Simulation summary

1. orthorhombic Na2ZnCrF7 in Imma: PBE+U largest atomic spin magnetic moment 2.920 Bohr magnetons
2. rhombohedral ordered Mg0.4Zn0.6O in R3m, (0001)-plane biaxial strain: -2.4%, cell clamped out of plane: PBE energy difference ΔE with respect to the unstrained lattice 14.20 meV per atom, average of the two in-plane principal stresses (tension taken as positive) -7.760 GPa
3. cubic SrTiO3 in Pm-3m: HSE03 theoretical energy band gap 3.1 eV; vs experimental value: band gap 3.3 eV (cubic perovskite, indirect, approximate)
4. Sn5STe4 in I4/mmm, at 1.5 GPa: PET-MAD-S 1.6 (machine-learned potential) volume per atom 30 Å³/atom
5. hexagonal ZnS in P63mc, initial space group P63mc, form 1: HSE06@PBE theoretical energy band gap 3.3 eV; vs experimental value: ZnS (phase not stated): band gap 3.8 eV (n-type)
6. Pb4SSeTe2 in R3m: PET-OMAD-S (machine-learned potential) C11 42.76 GPa, C12 40.31 GPa, C13 3.26 GPa, C33 28.81 GPa, C44 8.24 GPa
7. zinc blende GaN: PBE+D3 theoretical energy band gap 1.7 eV; vs experimental value: band gap 3.28 eV
8. zinc blende SiC, ε_biax = -1.5% in the (110) plane: PBEsol energy difference ΔE with respect to the unstrained lattice 8.413 meV per atom, average of the two in-plane principal stresses (tension taken as positive) -8.793 GPa